First-principles data

Compound & Space group & Case & Method & Calculated energy gap [eV] & measured \\
\hline
calcium dicarbide & I4/mmm, tetragonal & at 4 GPa & HSE06 & 2.17 & - \\
ordered Ta$_{0.5}$Nb$_{0.5}$Rh$_{3}$ & P4/mmm, tetragonal & - & HSE12 & 0.00 & - \\
ZnSnSb2 & I-42d & -1.5% uniaxial strain along [100] & HISS & 0.85 & unstrained ZnSnSb2 (chalcopyrite, I-42d): band gap 0.4 eV (298 K) \\
Ac2SeTeH2 & P-3m1 & - & PBEsol & 1.98 & - \\
CO2 & P6222 & - & GW (G₀W₀@r2SCAN) & 9.63 & - \\
Al$_{5}$Cu$_{4}$Rh & C2/m, monoclinic & +4.5% biaxial strain in the (010) plane, other dimensions held & HSE06 & 0.00 & - \\
C$_{6}$H$_{8}$O$_{4}$ & P1, triclinic & at 4 GPa & GW (G₀W₀@HSE06) & 6.52 & - \\
Sn$_{3}$S & Pmm2, orthorhombic & +3% biaxial strain in the (001) plane, other dimensions held & vdW-DF-cx & 0.00 & - \\
Ti$_{3}$Si & Fm$\bar{3}$m, cubic & - & HSEsol & 0.00 & - \\
ZnNa$_{2}$Br$_{4}$ & Cmmm, orthorhombic & +1% biaxial strain in the (001) plane & GLLB-SC & 5.49 & - \\
β-niobium hemicarbide & - & at 9 GPa & PBEsol+DMFT & 0.00 & NbC0.5 (alloy, orthorhombic) at ambient pressure: band gap 0 eV (a metal, no gap) \\
Al$_{2}$MgSe$_{4}$ & R$\bar{3}$m, rhombohedral & - & r2SCAN+D3(BJ) & 1.80 & - \\
TiHfSr$_{3}$O$_{7}$ & I4mm, tetragonal & +2.25% biaxial strain in the (110) plane, other dimensions held & revTPSS & 1.89 & - \\
silver orthothiophosphate & I$\bar{4}$2m, tetragonal & -2% biaxial strain in the (001) plane & GW (G₀W₀@HSE06) & 2.42 & unstrained Ag3PS4 (Pmn21): band gap 2.43 eV (powder, diffuse reflectance) \\
Pt$_{2}$MoTe$_{6}$ & C2/m, monoclinic & - & rev-vdW-DF2 & 0.00 & - \\
ScInTe3 & Cmc21 & - & LDA & 0.41 & - \\